{"formula": "InTaO4", "sg": "I41/a", "xc": "MACE-MPA-0+D3(BJ) (machine-learned potential)", "volume [Å³ per atom]": 12, "lab value": "InTaO4 (P2/c): volume 11.98 Å³/atom (diffraction)"}
{"formula": "trigonal Pd2AgSn2", "sg": "P-3m1", "xc": "AM05", "volume [Å³ per atom]": 19}
{"formula": "Rb3AuI2", "sg": "I4/mmm", "xc": "GGA-PBEsol", "mean electron effective mass [electron masses]": 0.58}
{"formula": "face-centered cubic zinc", "xc": "vdW-DF3-opt2", "volume [Å³ per atom]": 14, "lab value": "Zn (P63/mmc): volume 15.21 Å³/atom (diffraction)"}
{"formula": "tetragonal Ba2MnZn2As2O2", "sg": "I4/mmm", "case": "-1% biaxial strain in the (001) plane", "xc": "AM05", "calculated band gap [eV]": 0.0}
{"formula": "B11 TiAu", "sg": "P4/nmm", "xc": "HSE06", "density of states within about 0.2 eV of the Fermi level [states/eV per atom]": 0.387, "mean Fermi velocity [10⁵ m/s]": 5.840}
{"formula": "cubic dicalcium stannide", "sg": "Fm-3m", "case": "+2% uniaxial strain along [001]", "xc": "BLYP+D3", "calculated band gap [eV]": 1.2, "lab value": "unstrained Ca2Sn (Pnma): band gap 0.9 eV (298 K)"}
{"formula": "rhombohedral BiFeO3", "sg": "R3c", "case": "+1% biaxial strain in the (10-10) plane", "xc": "GGA-PBEsol", "calculated smallest direct gap [eV]": 0.898}